First-principles data

According to r2SCAN+U, RuNiSr2O6 [No. 225] has a plasma frequency of 1.77 eV, a root-mean-square Fermi velocity of 1.89 ×10⁵ m/s, a product of resistivity and mean free path of 30.4 ×10⁻¹⁶ Ω m² and a spin polarization of the current of 100 %.

At the DFT-r2SCAN level, CuSc6P2 [No. 189] shows a per-atom electron population of the occupied Sc(3d) states of 1.9, a normalized first moment of the occupied Sc 3d projected density of states about E_F of -1.74 eV, a per-atom electron population of the occupied Cu(3d) states of 9.6, a normalized first moment of the occupied Cu 3d projected density of states about E_F of -3.62 eV, a per-atom electron population of the occupied P(3p) states of 4.1 and a normalized first moment of the occupied P 3p projected density of states about E_F of -3.76 eV.

At the DFT-r2SCAN level, neodymium mononitride (NdN) [No. 225] shows an electron effective mass m_n* (density of states) of 0.37 m0, an effective density of states for electrons at room temperature of 5.6e+18 cm^-3, an effective mass of holes of 0.43 m0, a valence-band density-of-states effective mass of 1.3 m0, an effective valence band density of states (300 K) of 3.6e+19 cm^-3 and an energy separation ΔE to the next valence band of 0.00 eV.

According to DFT-r2SCAN, Zn2Sr2Si3 [No. 63] has a volume of 21 Å3/atom.

At the DFT-r2SCAN level, Ba2Y(CO3)2F3 [Pbcn] shows a barium electric field gradient (V_zz) of -7.90 ×10²¹ V/m², a quadrupole asymmetry parameter for barium of 0.55, an absolute value of the nuclear quadrupole coupling constant of barium of 45.1 MHz, a Ba NQR frequency ν_NQR (highest line) of 23.7 MHz, an yttrium electric field gradient (V_zz) of 1.36 ×10²¹ V/m² and a quadrupole asymmetry parameter for yttrium of 0.28.

At the DFT-r2SCAN level, AlIn2La [No. 123] shows an enthalpy of formation of -0.5 eV/atom.

At the DFT-r2SCAN level, RhNiZrMg [No. 216] shows an ε_2^inter(0.5 eV) of 81, an ε_2^inter(0.75 eV) of 35, an ε_2^inter(1 eV) of 14, an ε_2^inter(1.25 eV) of 13, an ε_2^inter(1.5 eV) of 8.3 and an ε_2^inter(2 eV) of 13.

At the r2SCAN+rVV10 level, Fr3P2Cl9 [P-3m1] shows an enthalpy of formation of -1.5 eV/atom.

At the DFT-r2SCAN level, Ga4Pd7Ca3 [No. 12] shows a plasma frequency of 3.08 eV, a root-mean-square Fermi velocity of 5.07 ×10⁵ m/s, a product of resistivity and mean free path of 28.4 ×10⁻¹⁶ Ω m², a ħω_p,min of 2.27 eV, a plasma frequency along the direction where it is highest of 3.95 eV and a ρλ along the most favorable axis of 18.9 ×10⁻¹⁶ Ω m².

According to DFT-r2SCAN, MoGaScO6 [No. 102] has a CBM effective mass of 1.70 m0.

At the r2SCAN+rVV10 level, FrAlSe2 [C2/c] shows a calculated min. direct gap of 3.19 eV, a bandgap calculated with spin–orbit coupling (SOC) of 3.17 eV and a calculated smallest same-k valence-to-conduction gap with SOC of 3.20 eV.

According to r2SCAN+rVV10, GeP2Se6 [No. 146] has a Pugh's ductility index (B/G) of 1.50, a longitudinal wave velocity of 3.14 km s⁻¹, a transverse sound velocity of 1.87 km s⁻¹, an average sound velocity of 2.07 km s⁻¹, a Debye temp. of 211 K and a minimum lattice thermal conductivity κ_min of 0.45 W/m·K.

According to DFT-r2SCAN, Ga4Ti2Tm [No. 139] has a G-modulus of 64.6 GPa, an elastic modulus of 161 GPa, a Poisson ratio (ν) of 0.24, a theoretical density of 7.42 g/cm³, a bulk modulus of 104 GPa and a universal anisotropy index (5G_V/G_R + K_V/K_R − 6) of 0.37.

At the r2SCAN + SOC level, V2TiCrO6 [No. 146] shows a magnetocrystalline anisotropy constant of -0.20 MJ/m³ and a MAE of -0.042 meV per magnetic atom.

At the DFT-r2SCAN level, Al3Rh2La [No. 191] shows a reflectivity at 450 nm of 46 %, a reflectivity at 550 nm of 44 %, a reflectivity at 633 nm of 47 % and a reflectivity at 650 nm of 48 %.

According to r2SCAN+rVV10 shifted to the HSE06 gap, hexagonal tripotassium bismuthide [No. 194] has a RI (long-wavelength limit) of 2.81, a high-frequency dielectric constant ε_∞ of 7.89, an index of refraction at 589 nm of 2.90, a long-wavelength refractive-index anisotropy of 0.193, a Δn at 589 nm of 0.392 and a lowest photon energy with direct absorption coefficient α_dir ≥ 1 μm⁻¹ of 0.62 eV.

According to DFT-r2SCAN, ZrHf2C2 [No. 166] has a plasma frequency of 3.55 eV, a root-mean-square Fermi velocity of 3.83 ×10⁵ m/s, a product of resistivity and mean free path of 16.5 ×10⁻¹⁶ Ω m², a ħω_p,min of 3.04 eV, a plasma frequency along the direction where it is highest of 3.78 eV and a ρλ along the most favorable axis of 14.6 ×10⁻¹⁶ Ω m².

According to r2SCAN shifted to the HSE06 gap, CuAg5F8 [No. 82] has a RI (long-wavelength limit) of 2.23, a high-frequency dielectric constant ε_∞ of 4.97, an index of refraction at 589 nm of 1.59, a long-wavelength refractive-index anisotropy of 0.474, a Δn at 589 nm of 0.411 and a lowest photon energy with direct absorption coefficient α_dir ≥ 1 μm⁻¹ of 1.85 eV.

At the DFT-r2SCAN level, Sn5As4P [I4/mmm] shows a color coordinate L* of 89, an a* of -2, a b* coordinate in CIELAB colour space of 1 and a C* value in CIELAB color space of 2.

According to r2SCAN+rVV10, PuSc2Cl6 [No. 12] has a per-atom electron population of the occupied Sc(3d) states of 1.6, a scandium 3d band centre (filled states only, valence band top at zero) of -3.41 eV, a per-atom electron population of the occupied Pu(6d) states of 1.8, a plutonium 6d band centre (filled states only, valence band top at zero) of -3.80 eV, a per-atom electron population of the occupied Pu(5f) states of 5.5 and a plutonium 5f band centre (filled states only, valence band top at zero) of -0.97 eV.

According to DFT-HSE06, FeCaKCl5 [No. 15] has a calculated min. direct gap of 3.76 eV.

According to DFT-r2SCAN, PuRbS4 [No. 125] has an effective valence band density of states (300 K) of 5.3e+20 cm^-3, a VB1–VB2 splitting in the spin channel of the VBM of 0.00 eV and an energy separation between the spin-up and spin-down valence-band maxima of 0.69 eV.

At the DFT-r2SCAN level, Sn3La5Br [No. 193] shows a tin electric field gradient (V_zz) of 8.65 ×10²¹ V/m², a quadrupole asymmetry parameter for tin of 0.01, a bromine electric field gradient (V_zz) of -2.27 ×10²¹ V/m², a quadrupole asymmetry parameter for bromine of 0.00, an absolute value of the nuclear quadrupole coupling constant of bromine of 17.0 MHz and a Br NQR frequency ν_NQR (highest line) of 8.48 MHz.

According to r2SCAN+rVV10, Hg2SiO4 [No. 70] has an avg. Bader vol. (Hg) of 19.2 Å^3, an avg. Bader vol. (Si) of 2.9 Å^3 and an avg. Bader vol. (O) of 13.8 Å^3.

According to DFT-r2SCAN, Y4Ag3In2 [C2/m] has an enthalpy of formation of -0.4 eV/atom.

At the DFT-r2SCAN level, ZnFeMn6N2 [No. 123] shows a calculated band-gap energy of 0.0 eV.

According to DFT-r2SCAN, InCuSiS4 [No. 82] has an incompressibility of 47 GPa.

At the DFT-r2SCAN level, BaAgInSn2 [I-4m2] shows an indium electric field gradient (V_zz) of -8.37 ×10²¹ V/m², a quadrupole asymmetry parameter for indium of 0.00, an absolute value of the nuclear quadrupole coupling constant of indium of 156 MHz, an In NQR frequency ν_NQR (highest line) of 26.0 MHz, a tin electric field gradient (V_zz) of -12.2 ×10²¹ V/m² and a quadrupole asymmetry parameter for tin of 0.42.

At the DFT-r2SCAN level, Al3Ir2CoZr3 [No. 189] shows a per-atom electron population of the occupied Zr(4d) states of 3.0, a normalized first moment of the occupied Zr 4d projected density of states about E_F of -2.69 eV, a per-atom electron population of the occupied Co(3d) states of 8.0, a normalized first moment of the occupied Co 3d projected density of states about E_F of -1.65 eV, a per-atom electron population of the occupied Ir(5d) states of 8.0 and a normalized first moment of the occupied Ir 5d projected density of states about E_F of -3.23 eV.

At the DFT-r2SCAN level, 99Ru Mössbauer spectroscopy of Ir3RuNi [No. 11] shows an isomer shift (IS) at the Ru site relative to Ru metal of -0.14 mm/s, a nuclear quadrupole coupling constant of ruthenium of 0.16 mm/s, a ruthenium electric field gradient (V_zz) of 2.06 ×10²¹ V/m² and a quadrupole asymmetry parameter for ruthenium of 0.38.

At the r2SCAN+rVV10 level, Re2Te3S [P-1] shows a volume of 24 Å3/atom.

In the lab, Sb4S5Cl2 (Pnma) shows a volume of 25.54 Å³/atom (diffraction). At the r2SCAN+rVV10 level, Sb4S5Cl2 [No. 62] shows a volume of 26 Å3/atom.